First-principles data

Ni$_{3}$Fe (space group Pmmn, #59), under +3% shear between [100] and [001] | DFT (PBE) | density of states within about 0.2 eV of the Fermi level 0.883 states/eV per atom | spin polarisation near the Fermi level -63.50 % | largest spin moment on one atom 2.892 μB | energy relative to the unstrained cell 1.921 meV/atom | shear stress 2.150 GPa; vs expt.: unstrained Ni3Fe (Cu3Au type, Pm-3m): ordered moment = 2.97 μB (for Fe, ordered, neutron diffraction)
In$_{2}$AlP$_{2}$As (space group P3m1, #156) | DFT (PBE) | lattice constant a 4.161 Å | lattice constant c 10.18 Å | density 4.282 g/cm³ | mean distance to the nearest neighbour 2.493 Å | shortest distance from P to its first shell of neighbours 2.374 Å | longest distance from P to its first shell of neighbours 2.571 Å
Sr$_{2}$HfSnO$_{6}$ (space group P4/m, #83) | DFT (PBE) | hole mass (harmonic mean over directions) 1.148 m_e
Al$_{2}$GeSiO$_{7}$ (space group Cm, #8) | SevenNet-l3i5 (machine-learned potential) | volume 10.7 Å³/atom
BaCa2Sn3O9 (space group P4/mmm) | DFT-LDA | volume 13.1 Å³/atom
ordered Mg$_{0.4}$Cd$_{0.2}$Zn$_{0.4}$O (space group R3m, #160), [11-20] axis strained by +2%, remaining dimensions unchanged | DFT (PBE) | hole mass (harmonic mean over directions) 0.935 m_e | energy relative to the unstrained cell 2.539 meV/atom | uniaxial stress, positive in tension 3.318 GPa
In3BSb4 (space group Pm) | PET-OMat-S (machine-learned potential) | bulk modulus 44 GPa
ordered PbS$_{0.5}$Se$_{0.25}$Te$_{0.25}$ (space group Pm, #6) | r2SCAN+rVV10 | volume 29.2 Å³/atom
CoNiGeSi (space group P21/m), -4.5% biaxial strain in the (001) plane, other dimensions held | SevenNet-0 (machine-learned potential) | energy relative to the unstrained cell 70.63 meV/atom | mean in-plane stress, positive in tension -23.17 GPa
In3GaTe2Se2 (space group F222), -0.75% biaxial strain in the (010) plane | MACE-MPA-0 (machine-learned potential) | volume 30.2 Å³/atom
YScAlN$_{3}$ (space group P3m1, #156), (0001)-plane biaxial strain: +1.5% | DFT (PBE) | lowest optical phonon at the zone centre (negative if imaginary) 141.0 cm⁻¹
Hf3SnS8 (space group P-3m1), +1% biaxial strain in the (0001) plane | PBE+D3(BJ) | lattice constant a 3.651 Å | lattice constant c 22.98 Å | density 5.699 g/cm³ | mean distance to the nearest neighbour 2.555 Å | shortest distance from S to its first shell of neighbours 2.547 Å | longest distance from S to its first shell of neighbours 2.577 Å
MgZn3Se4 (space group Pmm2) | DFT (PBE) | energy of formation -0.84 eV/atom
ordered BaZr$_{0.5}$Ti$_{0.5}$O$_{3}$ (space group P4/mmm, #123), (110)-plane biaxial strain: -1% | rigid-ion Morse (force field) | energy relative to the unstrained cell 2.660 meV/atom | mean in-plane stress, positive in tension -3.167 GPa
ordered Na$_{0.5}$Li$_{0.5}$YS$_{2}$ (space group P1, #1), chemically ordered, P1 | r2SCAN meta-GGA | mean electron mass 0.48 m_e
Nb$_{2}$FeB$_{2}$ (space group Pmc2$_{1}$, #26) | DFT (PBE) | lattice constant a 3.287 Å | lattice constant b 5.901 Å | lattice constant c 5.932 Å
LaRhGe$_{3}$ (space group I4mm, #107) | r2SCAN meta-GGA | volume 19.9 Å³/atom
BaY$_{2}$Zr (space group P-6m2, #187), -0.5% [1-100] uniaxial strain | DFT (PBEsol) | volume 31.8 Å³/atom
lanthanum lutetium oxide (space group P3m1, #156) | DFT (PBE) (remark: doubtful: the cell is unstable against strain in DFT) | elastic constant C11 205.4 GPa | elastic constant C12 141.2 GPa | elastic constant C13 77.25 GPa | elastic constant C33 141.6 GPa | elastic constant C44 62.26 GPa
SbPN2Cl4 (space group Cm) | DFT-LDA (remark: doubtful: it includes the strain energy of another functional's geometry) | energy of formation -0.45 eV/atom
bismuth chloride, 2D sheet, uniaxial strain of +1.6% in the sheet plane, transverse to the shortest primitive vector, no Poisson relaxation | PET-MAD-S 1.6+D3(BJ) (machine-learned potential) | energy relative to the unstrained cell 0.475 meV/atom | uniaxial stress, positive in tension 0.189 N/m
Ti3Ta5C4 (space group P3m1) | PET-OMat-S (machine-learned potential) | bulk modulus 200 GPa
TaVN$_{2}$ (space group P-6m2, #187), P = 6 GPa | PET-MAD-S 1.6 (machine-learned potential) | volume 9.6 Å³/atom
beta-zinc pyrovanadate (space group C2/m, #12), -1.2% [100] uniaxial strain | DFT (PBEsol) (remark: doubtful) | hole mass (harmonic mean over directions) 2.548 m_e
MgPbO$_{2}$ (space group P4/nmm, #129) | rev-vdW-DF2 | mean electron mass 0.40 m_e
indium fluoride (space group P-3m1, #164) | PET-OMat-S+D3(BJ) (machine-learned potential) | volume 13.2 Å³/atom; vs expt.: InF3 (R-3c): volume = 15.19 Å³/atom (diffraction)
LiNbO3-type magnesium metastannate, -2% [0001] uniaxial strain | DFT (PBE) (remark: doubtful; without LO-TO splitting) | top optical phonon 622 cm-1
ordered GeS$_{0.125}$Te$_{0.875}$ (space group Pmmm, #47) | PET-OMAD-S (machine-learned potential) | volume 24.9 Å³/atom
ordered Hf$_{0.5}$Ti$_{0.5}$Si (space group P2$_{1}$/m, #11), +2% [010] uniaxial strain | DFT-LDA | volume 15.5 Å³/atom
CsCl-type cobalt aluminide | DFT-LDA (remark: doubtful: it includes the strain energy of another functional's geometry) | energy of formation -0.65 eV/atom; vs expt.: formation enthalpy = -108 kJ/mol (give or take 0.03, by calorimetry, though another measurement gave -0.694 eV)
titanium dioxide (space group Pnma, #62), under +1.5% shear between [100] and [010] | DFT (PBE) | mean electron mass 2.02 m_e; vs expt.: unstrained TiO2 (anatase, I41/amd): electron mass = 1 m_e (approximate)
ordered Ta$_{0.5}$Nb$_{0.5}$ (space group P4/nmm, #129), -3% (001) biaxial strain, out-of-plane dimension fixed | DFT (PBE) | mean distance to the nearest neighbour 2.809 Å | shortest distance from Ta to its first shell of neighbours 2.812 Å | longest distance from Ta to its first shell of neighbours 2.822 Å